| formula | space group | system | experiment | method | remark | result |
|---|---|---|---|---|---|---|
| ordered Hf0.5Zr0.5S2 | No. 1 | - | - | r²SCAN+rVV10 | doubtful: it includes the strain energy of another functional's geometry | E_form -1.87 eV per atom |
| ordered Hf0.75Zr0.25Se2 | - | ultrathin sheet, +6% uniaxial strain along the shortest lattice vector, other dimensions fixed | - | HSE03 | - | theoretical band-gap energy 1.26 eV |
| ordered Cd0.5Zn0.5Se | No. 115 | - | - | Stillinger-Weber (force field) | - | V/N 25.1 Å³/atom |
| CdSrAsBr | No. 25 | - | - | r2SCAN | - | theoretical band-gap energy 0.46 eV |
| AlB3N4 | No. 44 | - | - | PBE+D3(BJ) | - | V/N 10.3 Å³/atom |
| SnGeSiN4 | Pm | +0.5% uniaxial strain along [100] | - | PBEsol | - | V/N 12.8 Å³/atom |
| ordered GeS0.5Se1.5 | No. 5 | (001) biaxial strain, ε = -2.4% | - | r2SCAN | - | V/N 26.5 Å³/atom |
| Zn2CdMgO4 | No. 156 | ordered P3m1 structure with 40% unlike-atom pairs | - | PBE | - | theoretical band-gap energy 0.48 eV |
| GaCuCaP2 | No. 119 | - | - | PBEsol | - | theoretical band-gap energy 0.00 eV |
| hexagonal boron nitride | - | -2.4% axial strain in the [1-100] direction | BN (hexagonal (layered), P63/mmc): smallest direct gap = 6.42 eV (film, 300 K, photocurrent excitation spectroscopy) | rVV10 | - | theoretical direct gap Eg,dir 3.616 eV |
| K2CaH2Br2 | P4/mmm | - | - | PBE+D3(BJ) | - | V/N 28.1 Å³/atom |
| WP | Fm-3m | at 2.5 GPa | - | RPBE | doubtful | average Fermi velocity 5.546 10⁵ m/s |
| Mn4CdP4S | No. 139 | - | - | PBEsol | - | net spin moment 1.18 μ_B/atom |
| Ba2ZrTiO6 | P4/mmm | +0.8% uniaxial strain along [110] | - | r2SCAN | - | energy relative to the unstrained structure 0.648 meV atom⁻¹; longitudinal stress in uniaxial tension (+) or compression (−) 2.095 GPa |
| Cr7WN8 | No. 156 | - | - | PBEsol | - | density of states N(E) averaged over approximately EF ± 0.4 eV 0.640 states/eV per atom |
| AgScCl4 | No. 10 | - | - | PBE+D3(BJ) | doubtful | reciprocal of the direction-averaged inverse hole effective mass 2.084 m₀ |
| Ga8AuSb | No. 21 | - | - | r2SCAN | - | E_form 0.02 eV per atom |
| ordered Al0.5In0.5N | No. 8 | (001) biaxial strain, ε = +1.5% | - | LDA | - | reciprocal of the direction-averaged inverse hole effective mass 0.387 m₀ |
| Ti2Te3 | No. 163 | -0.8% axial strain in the [0001] direction | - | r2SCAN | - | lattice parameter a 6.812 Å; c 12.57 Å; volumetric mass density 6.291 g/cm^3; mean NN distance 2.779 Å; minimum first-shell coordination distance d_min of Ti 2.777 Å; longest Ti bond length in the first coordination shell 3.020 Å |
| ordered Mg0.5Zn0.5Se | No. 156 | - | - | HSE06@PBE | - | theoretical direct gap Eg,dir 2.471 eV |
| TaTiSi2 | No. 6 | - | - | r2SCAN | - | lattice parameter a 4.526 Å; b-axis length 7.501 Å; c 7.117 Å; volumetric mass density 7.834 g/cm^3; mean NN distance 2.571 Å; β (conventional cell) 90.01 degrees |
| germanium(II) oxide | No. 225 | - | - | MACE-MPA-0 (machine-learned potential) | - | G_VRH 37.46 GPa; Young's modulus (Voigt–Reuss–Hill average) 105.1 GPa; elastic tensor component C11 275.5 GPa; elastic tensor component C12 134.2 GPa; elastic tensor component C44 23.78 GPa; Poisson's ratio (Voigt–Reuss–Hill average) 0.403 |
| ordered Sn0.25Si0.25Ge0.5 | No. 122 | - | - | r2SCAN | - | V/N 24.7 Å³/atom |
| PdCs2As2 | No. 63 | - | - | HSE06@PBE | - | theoretical band-gap energy 1.53 eV |